First-principles data

Within DFT (PBEsol), CuAlO2 (I-42d) is found to have a calculated band-gap energy of 0.0 eV.
Within r2SCAN+D3(BJ), ordered Sn0.5Ge0.5Se2 (C2/m) (+0.75% (100) biaxial strain) is found to have a calculated band-gap energy of 0.5 eV.
Ru3Zr2GeSi3 (Amm2) (lattice parameters set to Zr2Ru3PdSi3 values) was studied in HSE06 hybrid DFT, where its calculated band-gap energy equals 0.0 eV.
AuNaBa2O4 (P4/mmm) was studied in HSE06 hybrid DFT, where its calculated band-gap energy equals 3.1 eV.
Within DD-PBE0, K3RbFr2H6 (Cm) is found to have a calculated band-gap energy of 4.7 eV.
Within HISS, CuZnAu2Sc2 (I4/mmm) is found to have a calculated band-gap energy of 0.0 eV.
ZnIr2V (P4/mmm) was studied in AM05, where its calculated band-gap energy equals 0.0 eV.
Mg4CdS2Se3 (Imm2) was studied in r2SCAN+SOC, where its calculated band-gap energy equals 2.6 eV.
In experiments on Ga0.4Al0.6N (alloy, wurtzite, P63mc), the band gap is 4.72 eV (film, 295 K, optical transmission). Within M06-SX, ordered Ga0.4Al0.6N (Imm2) (external pressure of 20 GPa) is found to have a calculated band-gap energy of 4.8 eV.
Within WC, IrTaSi (F-43m) (-1.5% (001) biaxial strain) is found to have a calculated band-gap energy of 0.6 eV.
AlRu4Nb3 (Cmmm) was studied in HSE12, where its calculated band-gap energy equals 0.0 eV.
Within N12-SX, VCsOCl4 (C2) is found to have a calculated band-gap energy of 2.6 eV.